{"compound": "Ga₃BNP₃", "space_group": "Amm2", "system": "neutral Ga vacancy (V_Ga) (next to 1 N), vs. pure elements, 32 atoms/cell", "method": "vdW-DF3-opt2", "remark": "doubtful: it includes the strain energy of another functional's geometry", "formation enthalpy [eV]": 3.14}
{"compound": "Fe6Co2N", "system": "(101) film, about 8 Å thick (on the ordered crystal's own axes)", "method": "hybrid DFT (HSE06)", "total magnetic moment per atom [μB per atom]": 2.43}
{"compound": "ZnMoO₄", "space_group": "C2/c", "system": "2D slab, 2-layer slab", "method": "r2SCAN+rVV10", "conduction band minimum below the vacuum level [eV]": 4.91}
{"compound": "SrSnO₃", "space_group": "R3̄c", "system": "Si dopant on a Sn site (Si_Sn), 1/8 substitution", "method": "DFT (PBEsol)", "ΔE_sub [eV]": -2.43}
{"compound": "Sr₆AsP₃", "space_group": "Cm", "method": "PET-OMAD-S (machine-learned potential)", "G_VRH [GPa]": 16.76, "VRH-averaged elastic modulus E [GPa]": 43.36, "frequency of the highest optical mode at Γ in the computed cell [cm^-1]": 234.8, "Sr₃P₂–Sr₃As₂ mixing energy (P3̄m1 endmembers as reference) [meV atom⁻¹]": 1.647, "polycrystalline Poisson's ratio ν (Hill average)": 0.294, "polycrystalline longitudinal sound velocity [km/s]": 3.873}
{"compound": "Sr₃Al₂SnGe", "space_group": "Imm2", "system": "neutral Ge antisite on the Al site (Ge_Al) (next to 1 Al and 2 Ge), cell size N_atoms = 35", "method": "r2SCAN+rVV10", "electronic density of states near the Fermi level (within about 0.4 eV) [states/eV per atom]": 0.308}
{"compound": "Zr₂Ti₃NbN₆", "space_group": "Pmm2", "system": "neutral N vacancy (V_N) (site 2 of 6), cell size N_atoms = 48", "method": "HSE03", "electronic density of states near the Fermi level (within about 0.4 eV) [states/eV per atom]": 0.348}
{"compound": "M'-type YTaO₄", "system": "Na dopant on a Ta site (Na_Ta), 12.5% Na doping", "experiment": "undoped YTaO4 (P2/c): band gap 5.1 eV (powder, absorption edge and luminescence excitation)", "method": "DFT (PBEsol)", "theoretical largest energy gap near the Fermi level [eV]": 3.300, "theoretical HOMO-LUMO gap [eV]": 0.055}